| Compound | Space group | System | Method | Calculated E_g [eV] | lab value |
|---|---|---|---|---|---|
| CsKInBi | R3m | at 1 GPa | r2SCAN meta-GGA | 0.62 | - |
| hexaindium heptasulfide | P2₁/m, no. 11 | - | PBE0 | 1.44 | band gap = 0.64 eV (single crystal, electrical conductivity and Hall coefficient against temperature) |
| wolframite-type manganese(II) molybdate | P2/c, no. 13 | -2.25% (001) biaxial strain, out-of-plane dimension fixed | PBEsol+DMFT | 1.82 | - |
| PdTeBr | C2/m, no. 12 | - | MS2 | 0.53 | - |
| lanthanum iron iridium silicide (LaFeIrSi₂) | F222, no. 22 | I-4m2 ordering | r2SCAN meta-GGA | 0.00 | - |
| CsBrF₂ | R-3m, no. 166 | - | HSE06 hybrid DFT | 4.92 | - |
| triiron boride | I-42m, no. 121 | (100) in-plane biaxial strain of -1.2% | HISS | 0.00 | - |
| Cu2GaAlS4 | I-4 | - | r2SCAN meta-GGA | 1.73 | - |